Computed values

anisotropic Eliashberg theory in PBEsol run on tetragonal strontium palladium arsenide SrPd2As2 (No. 139) finished: superconducting transition temperature from anisotropic Eliashberg theory = 2.0 K [lab value: superconducting temperature 0.92 K (from the jump in heat capacity, on a single crystal)]
anisotropic Eliashberg theory in PBEsol run on hexagonal strontium nickel antimonide SrNiSb (No. 187) finished: superconducting transition temperature from anisotropic Eliashberg theory = 0.0 K
anisotropic Eliashberg theory in PBEsol run on SrLuAu4 (P4/mmm) finished: superconducting transition temperature from anisotropic Eliashberg theory = 0.0 K
anisotropic Eliashberg theory in PBEsol run on CSeZr2 MAX phase (No. 194) finished: superconducting transition temperature from anisotropic Eliashberg theory = 0.0 K
anisotropic Eliashberg theory in PBEsol run on hexagonal LaMgCu intermetallic (No. 189) finished: superconducting transition temperature from anisotropic Eliashberg theory = 3.1 K
anisotropic Eliashberg theory in PBEsol run on hexagonal scandium molybdenum gallium boride ScMo2GaB4 (No. 187) finished: superconducting transition temperature from anisotropic Eliashberg theory = 0.0 K
anisotropic Eliashberg theory in PBEsol run on tetragonal SrPd2Al2 intermetallic (No. 139) finished: superconducting transition temperature from anisotropic Eliashberg theory = 0.6 K
anisotropic Eliashberg theory in PBEsol run on cubic ScNb3Ru4 intermetallic (No. 229) finished: superconducting transition temperature from anisotropic Eliashberg theory = 20.2 K
anisotropic Eliashberg theory in PBEsol run on PaPt3 (P63/mmc) finished: superconducting transition temperature from anisotropic Eliashberg theory = 0.0 K
anisotropic Eliashberg theory in PBEsol run on LuAu2In (Fm-3m) finished: superconducting transition temperature from anisotropic Eliashberg theory = 1.2 K
anisotropic Eliashberg theory in PBEsol run on A15 SbTa3 finished: superconducting transition temperature from anisotropic Eliashberg theory = 0.0 K [lab value: superconducting temperature 0.7 K (A15, composition approximate)]
anisotropic Eliashberg theory in PBEsol run on fluorite-type Al2Cu (No. 225) finished: superconducting transition temperature from anisotropic Eliashberg theory = 0.0 K [lab value: Al2Cu (I4/mcm): superconducting temperature 1 K]
anisotropic Eliashberg theory in PBEsol run on tetragonal Ra7BaPt intermetallic (No. 107) finished: superconducting transition temperature from anisotropic Eliashberg theory = 0.0 K
anisotropic Eliashberg theory in PBEsol run on trigonal C2NTh3 (No. 164) finished: superconducting transition temperature from anisotropic Eliashberg theory = 10.4 K
anisotropic Eliashberg theory in PBEsol run on CuAl2-type NiTa2 (No. 140) finished: superconducting transition temperature from anisotropic Eliashberg theory = 2.6 K [lab value: superconducting temperature 0.9 K (C16)]
anisotropic Eliashberg theory in PBEsol run on LiZn2Al (Pmmn) finished: superconducting transition temperature from anisotropic Eliashberg theory = 0.0 K
anisotropic Eliashberg theory in PBEsol run on orthorhombic LaAc3Ni2Pd2 intermetallic (No. 25) finished: superconducting transition temperature from anisotropic Eliashberg theory = 0.5 K
anisotropic Eliashberg theory in PBEsol run on rhombohedral CNNb2 (No. 166) finished: superconducting transition temperature from anisotropic Eliashberg theory = 8.6 K
anisotropic Eliashberg theory in PBEsol run on trigonal BNbS (No. 164) finished: superconducting transition temperature from anisotropic Eliashberg theory = 0.4 K
anisotropic Eliashberg theory in PBEsol run on rhombohedral Li2Cu3Al intermetallic (No. 166) finished: superconducting transition temperature from anisotropic Eliashberg theory = 0.0 K
anisotropic Eliashberg theory in PBEsol run on YPd2B2C (I4/mmm) finished: superconducting transition temperature from anisotropic Eliashberg theory = 22.1 K [lab value: superconducting temperature 23 K (approximate)]
anisotropic Eliashberg theory in PBEsol run on La3Al (Pm-3m) finished: superconducting transition temperature from anisotropic Eliashberg theory = 10.5 K [lab value: superconducting temperature 6.06 K (roughly, by heat capacity, on a single crystal)]
anisotropic Eliashberg theory in PBEsol run on tetragonal lanthanum copper aluminum silicide LaCuAl4Si2 (No. 123) finished: superconducting transition temperature from anisotropic Eliashberg theory = 2.4 K
anisotropic Eliashberg theory in PBEsol run on perovskite H3PdSr finished: superconducting transition temperature from anisotropic Eliashberg theory = 0.0 K